{"compound": "AlCuS2", "space_group": "#8", "experiment": "AlCuS2 (I-42d): volume 18.57 Å³/atom (diffraction)", "method": "r²SCAN", "atomic volume [Å³/atom]": 18.5}
{"compound": "Pb5GaMn6Zr", "space_group": "#187", "method": "PBEsol", "remark": "not the ground state", "near-Fermi-level density of states (DOS, window half-width ≈ 0.4 eV) [states/eV per atom]": 0.645, "spin polarization near E_F [%]": -8.68, "maximum local spin moment [μ_B]": 2.436}
{"compound": "Hg2Pb3SSe4", "space_group": "#160", "method": "r²SCAN", "average electron effective mass [m0]": 0.17}
{"compound": "Y2C3N6", "space_group": "#12", "system": "+2.4% (001) biaxial strain", "method": "HSE06", "calculated min. direct gap [eV]": 3.844}
{"compound": "Fe4MnV5", "space_group": "#123", "system": "+3% (001) biaxial strain", "method": "PBEsol", "atomic volume [Å³/atom]": 11.7}
{"compound": "AuSbTe", "space_group": "#12", "method": "PET-OMAD-S (machine-learned potential)", "atomic volume [Å³/atom]": 27.6}
{"compound": "CrPt2In", "space_group": "P4/mmm", "system": "-1.2% biaxial strain in the (001) plane", "method": "MACE-MPA-0 (machine-learned potential)", "atomic volume [Å³/atom]": 16.3}
{"compound": "InAgSiSe4", "space_group": "#82", "method": "r²SCAN-L", "hole effective mass (harmonic mean over directions) [m0]": 1.138}
{"compound": "SrAsH", "space_group": "#160", "system": "-1.5% (0001) biaxial strain", "method": "r²SCAN+rVV10", "average electron effective mass [m0]": 0.36}
{"compound": "Nb2WSi3C6", "space_group": "P3m1", "system": "+6.75% shear strain between [11-20] and [0001]", "method": "HSE06", "remark": "doubtful: the average over energy may be far from the value at the Fermi level itself, and can even change the other way", "near-Fermi-level density of states (DOS, window half-width ≈ 0.4 eV) [states/eV per atom]": 0.253}
{"compound": "TaNb3O8F4", "space_group": "Pmm2", "method": "r²SCAN", "remark": "doubtful", "hole effective mass (harmonic mean over directions) [m0]": 1.417}
{"compound": "C18H12Cl4", "space_group": "#2", "method": "TM", "remark": "doubtful: it includes the strain energy of another functional's geometry", "E_f [eV atom⁻¹]": -0.05}
{"compound": "Sn3GeSe4", "space_group": "#160", "system": "uniaxial strain ∥ [0001]: +1%, transverse dimensions constant", "method": "LDA", "E_strained − E_unstrained [meV/atom]": 0.482, "uniaxial stress σ (positive in tension) [GPa]": 0.589}
{"compound": "Ag4InGaB2S8", "space_group": "C2", "method": "MACE-MPA-0 (machine-learned potential)", "minimum optical phonon frequency ω_min at the Γ point (imaginary modes negative) [cm^-1]": 41.18}
{"compound": "W4NbSi3C8", "space_group": "#156", "method": "SCAN", "remark": "doubtful: it includes the strain energy of another functional's geometry", "E_f [eV atom⁻¹]": 0.33}
{"compound": "CdLi2STe", "space_group": "#156", "system": "+1.5% (0001) biaxial strain", "method": "HSE06", "atomic volume [Å³/atom]": 22.8}
{"compound": "RuIrMnTi", "space_group": "#131", "method": "optB86b-vdW", "remark": "doubtful: it includes the strain energy of another functional's geometry", "E_f [eV atom⁻¹]": -0.47}
{"compound": "BiNiNd", "space_group": "#216", "method": "PBEsol", "atomic volume [Å³/atom]": 22.9}
{"compound": "Al4CN2Se", "space_group": "#121", "method": "B3LYP", "calculated min. direct gap [eV]": 2.035}
{"compound": "SrPtNi4", "space_group": "P-6m2", "method": "PBEsol", "magnetic moment per atom [μB per atom]": 0.24}
{"compound": "CoWGe", "space_group": "#62", "method": "SevenNet-l3i5 (machine-learned potential)", "remark": "doubtful: it relaxed to a cell whose proportions differ from the given one's by over 8%; without LO-TO splitting", "ω_max(Γ) [cm^-1]": 313}
{"compound": "Al6NiIr3Co2", "space_group": "#6", "method": "PET-OMat-S (machine-learned potential)", "atomic volume [Å³/atom]": 12.8}
{"compound": "C20H16Cl4Cu4N4", "space_group": "#2", "method": "rVV10", "remark": "without LO-TO splitting", "ω_max(Γ) [cm^-1]": 3125}
{"compound": "V2Cr2C3", "space_group": "C2/m", "system": "+1.5% biaxial strain in the (001) plane", "method": "PBEsol", "calculated band gap E_g [eV]": 0.00}